First-principles data

With vdW-DF-cx, we obtain for ZrSn<sub>2</sub> in Fddd a ΔH<sub>f</sub> of -0.5 eV/atom.
With HSEsol, we obtain for Cu<sub>2</sub>GaAlTe<sub>4</sub> in I-4 a ΔH<sub>f</sub> of -0.4 eV/atom.
With r²SCAN, we obtain for Ta<sub>2</sub>B (ditantalum boride) in I4/m (spin-paired calculation) a ΔH<sub>f</sub> of -0.6 eV/atom.
Calculations on hexagonal Sb2Te in P-3m1 with r2SCAN+rVV10 yield a ΔH<sub>f</sub> of -0.1 eV/atom.
Calculations on CuZnGaSe<sub>3</sub> in Cm with r2SCAN+rVV10 yield a ΔH<sub>f</sub> of -0.6 eV/atom.
With HSE06, we obtain for YTa<sub>7</sub>O<sub>19</sub> (yttrium heptatantalate) in P-6c2 a ΔH<sub>f</sub> of -3.0 eV/atom.
Calculations on Dy<sub>2</sub>Ti<sub>2</sub>O<sub>7</sub> (dysprosium titanate) in Fd-3m with r2SCAN0 yield a ΔH<sub>f</sub> of -3.7 eV/atom.
Calculations on BaSbO<sub>2</sub>Cl in Cmcm with r²SCAN yield a ΔH<sub>f</sub> of -2.3 eV/atom.
With r2SCAN+rVV10, we obtain for RbIn in R-3m a ΔH<sub>f</sub> of -0.2 eV/atom.
Calculations on VCu in P2<sub>1</sub>/m with r²SCAN yield a ΔH<sub>f</sub> of 0.1 eV/atom.
Calculations on Pd2In3 in P-3m1 with r2SCAN+rVV10 yield a ΔH<sub>f</sub> of -0.6 eV/atom. In the lab, Pd2In3 (P-3m1) shows a formation enthalpy of -285 kJ/mol (300 K, high-temperature direct drop calorimetry).
With r²SCAN, we obtain for Cs6Au3Hg in P21/m a ΔH<sub>f</sub> of -0.3 eV/atom.
With r²SCAN, we obtain for Li<sub>2</sub>Pt<sub>3</sub>Ge in R-3m a ΔH<sub>f</sub> of -0.6 eV/atom.
With r²SCAN, we obtain for Li<sub>2</sub>SrMg<sub>2</sub> in R-3m a ΔH<sub>f</sub> of 0.0 eV/atom.
Calculations on Tb4Ni3Rh in Pmm2 with r²SCAN yield a ΔH<sub>f</sub> of -0.5 eV/atom.
Calculations on NaMnSb in P4/nmm with r²SCAN yield a ΔH<sub>f</sub> of -0.5 eV/atom.